Calculated properties

At the HSE06 level, a sheet of Bi2Sb2S3Te3 [Cm] (2 layers) shows a calculated electronic band gap of 0.8 eV.
At the PBE level, AuCu3Sn4 intermetallic [P-3m1, #164] shows a calculated electronic band gap of 0.0 eV.
According to PBE, a (001) film of GeO2 (~11 Å thick, outermost O replaced by S) has a calculated electronic band gap of 1.5 eV.
According to PBEsol, the (100) surface of Li3AlGa2O6 [C2/m] (12.6 Å film) (remark: doubtful: the gap is so narrow that the bands may be crossed or inverted) has a calculated electronic band gap of 0.0 eV.
Measurements on ZrO2 (P42/nmc) find a band gap of 5.8 eV (tetragonal). At the HSE06 level, ZrO2 (zirconium oxide) [P42/nmc, #137] shows a calculated electronic band gap of 5.7 eV.
In experiments on PbI2 (hexagonal, P-3m1), the band gap is 2.32 eV (298 K). At the PBE+D3(BJ) level, 10H-PbI2 shows a calculated electronic band gap of 2.2 eV.
In the lab, PbS0.5Se0.5 (alloy, Fm-3m) shows a band gap of 0.33 eV (300 K). According to r²SCAN, ordered PbS0.5Se0.5 [R-3m, #166] has a calculated electronic band gap of 0.7 eV.
Experimentally, MoSe2 (3-layer polytype, R3m) has an optical gap of 1.4 eV (nanostructure, 2 layers, 4 K, photoluminescence). According to HSE06, a sheet of 3R-MoSe2 [R3m] (3 layers) has a calculated electronic band gap of 1.4 eV.
According to PBE+rVV10L, a sheet of WSeTe [P-3m1, #164] (thickness of 2 layers) has a calculated electronic band gap of 0.8 eV.
According to HSE06@PBE, Mg2CdZnS4 [Pm] has a calculated electronic band gap of 3.4 eV.
At the PBEsol level, a sheet of InGaSe2 [R3m] (3 layers) shows a calculated electronic band gap of 0.7 eV.
According to PBE, a (11-20) slab of AgCuBr2 (silver copper bromide) [R3m, #160] (6.3 Å thick film) has a calculated electronic band gap of 1.7 eV.